| Compound | Space group | Case | Functional | Remark | Result | experiment |
|---|---|---|---|---|---|---|
| Mn2PCl | R-3m | at 1.5 GPa | GGA-PBE | - | maximum local spin moment 3.627 μ_B | - |
| yttrium cobalt osmium oxide (Y₂CoOsO₇) | Imma | - | PBE+U | - | maximum local spin moment 2.990 μ_B | - |
| rhombohedral FeBiO₃ | - | +1.5% biaxial strain in the (0001) plane | GGA-PBEsol | - | maximum local spin moment 3.631 μ_B; strain energy per atom 4.821 meV per atom; average in-plane normal stress (+ tensile, − compressive) 4.464 GPa | unstrained FeBiO3 (R3c): ordered moment = 3.75 μB (for Fe) |
| manganese palladium germanide (MnPd₃Ge₂) | Pnma | - | GGA-PBE | - | maximum local spin moment 3.630 μ_B | - |
| silver vanadium chromium oxide (Ag₃V₂CrO₆) | C2/m | - | r²SCAN | - | maximum local spin moment 2.870 μ_B | - |
| tantalum vanadium sulfide (Ta₃VS₁₀) | P4mm | at 3 GPa | GGA-PBE | doubtful | maximum local spin moment 0.380 μ_B | - |
| manganese chloride (MnCl₂) | C2/m | +1.5% shear strain between [010] and [100] | r²SCAN | - | maximum local spin moment 4.413 μ_B | - |
| CuVI₂H | P2/m | - | DFT-LDA | doubtful: differences from other cells or methods may come from unequal k-meshes, smearings or other settings | maximum local spin moment 1.728 μ_B | - |
| Sn₂V₂S₇Se | P3m1 | - | r²SCAN | - | maximum local spin moment 1.262 μ_B | - |
| cesium manganese nickel iodide (Cs₂MnNiI₆) | P3̄m1 | -1.2% uniaxial strain along [1-100] | GGA-PBE | - | maximum local spin moment 4.302 μ_B; strain energy per atom 0.301 meV per atom; uniaxial tensile stress (negative in compression) -0.183 GPa | - |
| ZnCr2Se4 | Fd-3m | -0.8% uniaxial strain along [111] | GGA-PBE | - | maximum local spin moment 2.845 μ_B; strain energy per atom 0.464 meV per atom; uniaxial tensile stress (negative in compression) -0.725 GPa | unstrained ZnCr2Se4 (Fd-3m): ordered moment = 3.04 μB (for Cr, 1.5 K, powder neutron diffraction) |
| nickel cadmium oxide (Ni₉Cd₃O₁₆) | C2 | - | PBE+U | - | maximum local spin moment 1.790 μ_B | - |
| PbFe2TiO6 | R3 | on the lattice of BaFe2TiO6 | PBE+U | - | maximum local spin moment 4.125 μ_B | - |
| VFeP2S6 | C2 | +1% biaxial strain in the (001) plane | HSE | - | maximum local spin moment 3.476 μ_B | - |
| rubidium lanthanum manganese arsenide (RbLaMn₄As₄) | C2/m | - | GGA-PBE | - | maximum local spin moment 3.447 μ_B | - |
| intermetallic Eu₄TlAl | F4̄3m | - | PBE+U | - | maximum local spin moment 6.840 μ_B | - |
| TiVO3 | R-3 | - | GGA-PBE | not the ground state | maximum local spin moment 1.431 μ_B | - |
| intermetallic WMoZn₁₂ | R3̄m | -4.5% biaxial strain in the (0001) plane | PW91 | - | maximum local spin moment 0.073 μ_B; strain energy per atom 60.90 meV per atom; average in-plane normal stress (+ tensile, − compressive) -14.49 GPa | - |
| potassium cobalt oxide (KCoO₄) | I4₁/a | on the lattice of KRuO4 | GGA-PBE | doubtful | maximum local spin moment 0.886 μ_B | - |
| MnS | R-3m | - | PBE+U | - | maximum local spin moment 4.500 μ_B | MnS (α, Fm-3m): ordered moment = 5 μB (for Mn, low temperature, neutron diffraction) |
| MnPS₃ | C2/m | -4.5% uniaxial strain along [100] | DFT-LDA | - | maximum local spin moment 3.946 μ_B | unstrained MnPS3 (monoclinic layered, antiferromagnetic, C2/m): ordered moment = 4.43 μB (for Mn, neutron powder diffraction) |
| rubidium manganese vanadium oxide (Rb₂MnV₄O₁₃) | I4mm | - | PBE+U | - | maximum local spin moment 2.740 μ_B | - |
| iron telluride (FeTe) | P6₃/mmc | - | r²SCAN | doubtful | maximum local spin moment 2.836 μ_B | FeTe (P4/nmm): ordered moment = 2.3 μB (for Fe, approximate) |
| calcium iridium nickel oxide (Ca₂IrNiO₆) | P2₁/c | - | r²SCAN | - | maximum local spin moment 1.590 μ_B | - |
| bismuth cobalt oxide (Bi₃CoO₆) | P1 | - | r²SCAN | - | maximum local spin moment 2.720 μ_B | - |
| rubidium osmium bromide (Rb₂OsBr₆) | Fm3̄m | - | HSEsol | - | maximum local spin moment 1.285 μ_B | - |
| manganese bismuth chloride (Mn₂BiCl) | P6̄m2 | - | GGA-PBEsol | - | maximum local spin moment 4.128 μ_B | - |
| CoMg₂B₂O₆ | Pnnm | - | PBE+U | - | maximum local spin moment 2.710 μ_B | - |
| gadolinium cobalt boride (GdCo₄B) | P6/mmm | - | PBE+U | - | maximum local spin moment 7.010 μ_B | - |
| lead tin ruthenium oxide (Pb₃SnRu₂O₉) | P4/mmm | +1.5% biaxial strain in the (110) plane | GGA-PBEsol | - | maximum local spin moment 1.247 μ_B; strain energy per atom 4.781 meV per atom; average in-plane normal stress (+ tensile, − compressive) 4.008 GPa | - |
| CrN | I4/mmm | +1% biaxial strain in the (001) plane | GGA-PBEsol | - | maximum local spin moment 2.187 μ_B; strain energy per atom 2.989 meV per atom; average in-plane normal stress (+ tensile, − compressive) 6.282 GPa | unstrained CrN (phase not stated): ordered moment = 2.36 μB (for Cr, 4.2 K, low-temperature distorted phase, neutron diffraction) |
| NiAs-type FeO | - | - | HSE03 | - | maximum local spin moment 3.449 μ_B | FeO (Fm-3m): ordered moment = 4.03 μB (for Fe, for the composition Fe₀.₉₉O, at 8 K, by neutron diffraction, on a powder) |